First-principles data

* Ba2SeH2 (P-3m1): optB88-vdW (remark: without LO-TO splitting) top optical phonon 769 cm-1
* NbRh2Cu (Fm-3m): r²SCAN+D3(BJ) density of states within about 0.2 eV of the Fermi level 0.254 states/eV per atom, mean Fermi velocity 4.827 10⁵ m/s
* Mg2NaInSe4 (Cm): PET-MAD-S 1.6 (machine-learned potential) lowest optical phonon at the zone centre (negative if imaginary) 32.81 cm⁻¹
* ScCuTe2 (P-42_1m): TM volume 24.1 Å³/atom
* cubic titanium disulfide (Fd-3m), shear strain of +2.25% between the [110] and [001] directions: DFT (LDA) energy relative to the unstrained cell 1.210 meV/atom, shear stress 0.971 GPa
* BaMn2PbGe (Cmcm): DFT-PBEsol (remark: not the ground state) density 7.440 g/cm³, mean distance to the nearest neighbour 2.730 Å, lattice constant a 6.505 Å, lattice constant b 11.55 Å, lattice constant c 6.261 Å, mean distance from Ge to its 4 nearest neighbours 2.466 Å
* Mg6NPAs2 (Fm-3m): GAM (remark: without LO-TO splitting) top optical phonon 503 cm-1
* PtRh3 (Cmmm), fixed PtPd3 cell: DFT-r2SCAN mean distance to the nearest neighbour 2.767 Å, mean distance from the Rh site to its 12 nearest neighbours 2.770 Å
* BaSrSe2O8 (R-3): r²SCAN+D3(BJ) (remark: without LO-TO splitting) top optical phonon 895 cm-1
* MgNiPtZn (F-43m), fixed MgIrPtZn cell: DFT (LDA) density of states within about 0.2 eV of the Fermi level 0.480 states/eV per atom, largest spin moment on one atom 0.000 μB
* Pb5Si2C (P3m1): DFT-PBEsol (remark: without LO-TO splitting) top optical phonon 855 cm-1
* magnesium indium selenide (I-42m), (110)-plane biaxial strain: +0.8%: DFT-HSE06 (remark: without LO-TO splitting) top optical phonon 275 cm-1
* SnGe3SeTe3 (R3m): PET-OMAD-S (machine-learned potential) energy of formation -0.17 eV/atom
* BaHBrCl (Pm), at a pressure of 1 GPa: DFT-HSE06 calculated smallest direct gap 6.364 eV
* TiMo7 (P4/mmm), (001)-plane biaxial strain: -2%: PET-OMat-S (machine-learned potential) lowest optical phonon at the zone centre (negative if imaginary) 151.8 cm⁻¹
* SrInP (P3m1): PET-OMat-S (machine-learned potential) (remark: without LO-TO splitting) top optical phonon 231 cm-1
* Au2Al (P6_3/mmc): DFT-PBEsol volume 17.1 Å³/atom
* HfZr2MoN4 (Pmmm): GAM density of states within about 0.2 eV of the Fermi level 0.378 states/eV per atom
* beta-yttrium disilicate (C2/m), +1.5% biaxial strain parallel to (100), zero out-of-plane strain: rVV10 calculated band gap 4.47 eV
* Sc2N (I4_1/amd): DFT-PBEsol bulk modulus 119 GPa
* Sr3InO (Pm-3m), +2% biaxial strain in the (001) plane, other dimensions held: DFT-PBEsol lowest optical phonon at the zone centre (negative if imaginary) 77.47 cm⁻¹, resistivity from phonons at 300 K (in the basal plane) 93.95 μΩ cm, resistivity from phonons at 300 K (along c) 88.32 μΩ cm, electron-phonon coupling constant λ 0.520, electrons' mean free path at 300 K 3.308 nm
* gallium(II) sulfide (R-3m): r²SCAN+D3(BJ) volume 21.6 Å³/atom; vs experiment: GaS (P63/mmc): volume 21.57 Å³/atom (diffraction)
* LaYTl2Te4 (P2/m): DFT-r2SCAN energy of formation -1.31 eV/atom
* Rh5Al3 (Cmmm): DFT-HSE06 calculated band gap 0.00 eV